First-principles data

Calculations on Sc<sub>2</sub>ZrN<sub>3</sub> (C2/m) with r2SCAN yield a heat of formation of -2.15 eV atom⁻¹.
With evGW0 from r2SCAN, we obtain for Cd<sub>3</sub>BeTe<sub>4</sub> (P-43m) a lowest direct quasiparticle bandgap at the evGW₀ level of 2.49 eV.
With r2SCAN+rVV10, we obtain for antiperovskite Mn<sub>3</sub>ZnN (Pm-3m) a density of 6.65 g cm⁻³, an energy above the convex hull of competing phases of -19 meV atom⁻¹, a cohesive energy of 3.76 eV atom⁻¹ and a density of states at the Fermi level of 0.54 per eV per atom.
Calculations on Y2CrSbO7 (Imma) with r2SCAN+U (remark: the magnetic order is undecided) yield a maximum local magnetic moment of 2.48 Bohr magnetons, a μ<sub>0M</sub> of 0.26 T and an energy of the lowest non-ferromagnetic order relative to the ferromagnetic state of 0.0 meV per magnetic atom. Measurements on Y2CrSbO7 (pyrochlore, Cr/Sb disordered, Fd-3m) find a saturation moment per atom of 0.2355 μB (powder, in a saturating field, SQUID magnetometry).
Calculations on Cu<sub>2</sub>HgSiSe<sub>3</sub>S (Cm) with HSE06 yield a calculated E<sub>g</sub>^dir of 1.14 eV, a calculated band gap with SOC of 1.10 eV, a density of 5.91 g cm⁻³ and an energy above the convex hull of competing phases of 9 meV atom⁻¹.
With r2SCAN, we obtain for CdCrO<sub>4</sub> (I4<sub>1</sub>/a) a net magnetic moment μ of 0.00 Bohr magnetons per atom.
With r2SCAN, we obtain for RuBe<sub>3</sub> (101) (I4/mmm) a surface energy γ of 2.61 J m-2.
With r2SCAN, we obtain for a neutral N vacancy in MgGa2GeN4 (I-42m) a change in total supercell magnetisation on introducing a vacancy of 1 Bohr magnetons.
Calculations on Ta<sub>4</sub>N<sub>5</sub> (130) (I4/m) with r2SCAN+rVV10 yield a work function of 3.20 eV.
With r2SCAN+rVV10, we obtain for kesterite-type Cu<sub>2</sub>ZnSiTe<sub>4</sub> (102) a surface energy γ of 0.57 J m-2.
With r2SCAN, we obtain for LiAlSi2O6 (C2/c) a volume per atom of 9.7 Å^3/atom. In experiments on it, the volume is 9.72 Å³/atom (diffraction).
Calculations on chalcopyrite MgGeAs<sub>2</sub> with first-order quasi-harmonic phonons in HSE06 (with r2SCAN's k-mesh correction) yield a mean atomic volume at room temperature from the HSE06 hybrid functional with lattice vibrations included of 24.84 Å^3/atom, a HSE06 share of the thermal expansion from γ > 0 modes offset by γ < 0 modes at room temperature of 29 %, an α<sub>a</sub>(300 K) from HSE06 of 7.2 ppm/°C, a thermal expansion coefficient along the b axis at room temperature (HSE06) of 7.2 ppm/°C, a HSE06 linear thermal expansivity parallel to c at room temperature of 0.7 ppm/°C and a HSE06 minimum directional coefficient of thermal expansion α<sub>min</sub> at room temperature of 0.7 ppm/°C.